DFT results

* KTlCdHfS4 in I222: r²SCAN (remark: doubtful) hole effective mass (harmonic mean over directions) 1.005 mₑ
* Si₄CGe₃ in P3m1: optB88-vdW formation energy 0.30 eV/atom
* Mg₃Hg₂S₄Se in I-4m2: v2-sregTM hole effective mass (harmonic mean over directions) 0.490 mₑ
* C₆H₈B₂O₄ in P-1, (010) plane strained biaxially by +1.2%: PET-MAD-S 1.6+D3(BJ) (machine-learned potential) volume per atom 8.9 Å^3/atom [measured: unstrained C6H8B2O4 (P-1): volume 9.30 Å³/atom (293 K, diffraction)]
* MoWCoNi₂Si₄ in C2, at p = 4 GPa: BEEF-vdW density of electronic states g(E) within roughly 0.4 eV on either side of the Fermi level 0.532 states/eV per atom
* Cu6Sn in R-3m, +1.5% biaxial strain in the (10-10) plane: LDA density of electronic states g(E) within roughly 0.2 eV on either side of the Fermi level 0.290 states/eV per atom
* CaRhO6Br in P312: BLYP volume per atom 13.4 Å^3/atom
* TiGeO₄ in I-4, (001) plane strained biaxially by +0.75%: HSE (remark: doubtful) hole effective mass (harmonic mean over directions) 2.970 mₑ
* Mn₂Ni₉Sb in P4/mmm: r²SCAN density of electronic states g(E) within roughly 0.4 eV on either side of the Fermi level 0.593 states/eV per atom, spin polarization ratio near the Fermi energy -26.75 %, largest on-site spin moment 3.596 μB
* Rb₂MgGeS₄ in I-42m: PET-MAD-S 1.6 (machine-learned potential) C44 11.21 GPa, polycrystalline Poisson's ratio ν (Hill average) 0.261, longitudinal acoustic velocity (polycrystalline average) 3.894 km s⁻¹, transverse acoustic velocity vT in polycrystalline form 2.216 km s⁻¹, θD from the mean sound velocity 247.3 K
* HfZr3S3Se5 in Cm: EV93 hole effective mass (harmonic mean over directions) 0.316 mₑ
* MgRhCo₂C in P4/mmm: mBEEF net spin moment 0.24 Bohr magnetons per atom